Computed values

At the MACE-MPA-0 (machine-learned potential) level, NaBa2Fe2N3 in C2/c shows an E_f of -0.37 eV/atom. At the AM05 level, CaSF in C2/m (remark: doubtful) shows a conduction-band effective mass of 1.80 mₑ. Experimentally, unstrained Nb2Se (C2/m) has a volume of 18.51 Å³/atom (diffraction). At the rVV10 level, Nb2Se in P4/nmm ((001)-plane biaxial strain: -2%) shows a V/N of 19.4 Å3/atom. According to hybrid DFT (HSE06), NiTi in P-3 has a DOS within ~0.4 eV of E_F of 0.731 states/eV per atom. At the HSEsol level, Au in Fm-3m (+0.75% biaxial strain in the (111) plane) shows a DOS within ~0.2 eV of E_F of 0.233 states/eV per atom and a mean Fermi velocity ⟨v_F⟩ of 16.47 10⁵ m/s. According to HSE12s, Mn5B2 in C2/c (+3% uniaxial strain along [010]) (remark: doubtful: the result may owe much to the strain of another method's geometry) has a total magnetic moment per atom of 2.34 μB per atom. According to DFT (r2SCAN), C6H2Cl2O4 in P21/c ((001)-plane biaxial strain: -2%) has a computed E_g of 1.19 eV. At the DFT (r2SCAN) level, Pt5Ru in Cmmm shows a R(589 nm) of 75.75 %, a real part of the complex refractive index at 589 nm of 2.386, a real part of the complex refractive index at 193 nm of 1.103 and an extinction coefficient at 193 nm of 1.507. According to r2SCAN+rVV10, ZnGaAlS4 in I-4 (+2.4% (001) biaxial strain, out-of-plane dimension fixed) has a conduction-band effective mass of 0.26 mₑ. At the BEEF-vdW level, CaFe5 in P6/mmm shows a computed E_g of 0.00 eV. According to rev-vdW-DF2, TiWNi2Al4 in Pmm2 has an E_f of -0.30 eV/atom. At the DFT (r2SCAN) level, KFeP in P4/nmm (at 1.5 GPa) shows a DOS within ~0.2 eV of E_F of 0.506 states/eV per atom. According to optB88-vdW, LaAgIn5 in P4/mmm has a V/N of 27.0 Å3/atom. At the r2SCAN-L level, TaNbVN3 in P3m1 ((0001)-plane biaxial strain: +1.5%) shows a DOS within ~0.2 eV of E_F of 0.105 states/eV per atom. According to DFT (PBEsol), AgInSn in F-43m (remark: without LO-TO splitting) has an ω_max(Γ) of 139 cm⁻¹. At the optB88-vdW level, Mn6CO2 in P-31m (at 10 GPa) shows a computed E_g of 0.00 eV. According to DFT (r2SCAN), Mg2Ge2P3As in C2 has a cell length a of 12.17 Å, a lattice parameter b of 5.794 Å, a unit-cell parameter c of 5.833 Å, a ρ_calc of 3.312 g/cm³ and a mean nearest-neighbour distance of 2.396 Å. At the HSE06+D3 level, InSH in Pm (ε_[001] = +1%, uniaxial) shows a V/N of 22.8 Å3/atom. According to DFT (r2SCAN), Sn2GeTeSe3 in P1 has a V/N of 27.3 Å3/atom. At the DFT (r2SCAN) level, Sb4GaAs5 in I-4 shows an E_f of 0.09 eV/atom. According to DFT (PBEsol), Zn3P2O8 in P-1 (-2.25% uniaxial deformation along [010], cell otherwise fixed) has a computed E_g of 3.34 eV. At the PET-OMAD-S (machine-learned potential) level, HfZr5C6 in C2/m shows a V/N of 12.6 Å3/atom. At the BLYP level, Pd4Cu3Sn2 in C2/m shows a DOS within ~0.2 eV of E_F of 0.280 states/eV per atom. According to G0W0+BSE, Rb2MgIBr3 in Immm (at 1.5 GPa) has a lowest direct exciton binding energy of 0.770 eV, an energy of the first bright exciton of 5.688 eV and an index of refraction at 589 nm (excitons included) of 1.804. At the PET-OMat-S (machine-learned potential) level, TaCu in Pm-3m shows an E_f of 0.19 eV/atom. At the hybrid DFT (HSE06) level, SnS2O8 in C2/m shows a computed E_g (direct) of 4.872 eV. In the lab, ZrSe2 (P-3m1) shows a density of 5.47 g/cm³. According to r2SCAN+D3(BJ), ZrSe2 in R-3m has a ρ_calc of 5.260 g/cm³, a mean nearest-neighbour distance of 2.690 Å, a cell length a of 3.789 Å, a unit-cell parameter c of 18.98 Å and a ⟨d_NN⟩ (Zr site, 6-fold coordination) of 2.690 Å. According to WC, Cu3Au-type Ni3In ([110], [001] shear strain component = +1.8%) has a DOS within ~0.2 eV of E_F of 1.175 states/eV per atom, a mean Fermi velocity ⟨v_F⟩ of 2.149 10⁵ m/s, a near-E_F spin polarization of -30.78 % and a maximum local spin moment of 0.182 Bohr magnetons. According to DFT (r2SCAN), In3Ga2As5 in C2 ((100)-plane biaxial strain: +1.2%) has a maximum first-shell bond length around arsenic of 2.659 Å and a strain along the (100) plane normal of -1.075 %. At the hybrid DFT (HSE06) level, GeO2 in C2/m (remark: doubtful) shows a directional harmonic mean hole mass ⟨1/m_h*⟩⁻¹ of 3.473 mₑ. At the MEAM (force field) level, Mn3Fe2Co3 in Pmm2 shows a V/N of 11.7 Å3/atom. At the SG4 level, PbHg2ZnTe4 in I-4 shows a conduction-band effective mass of 0.21 mₑ.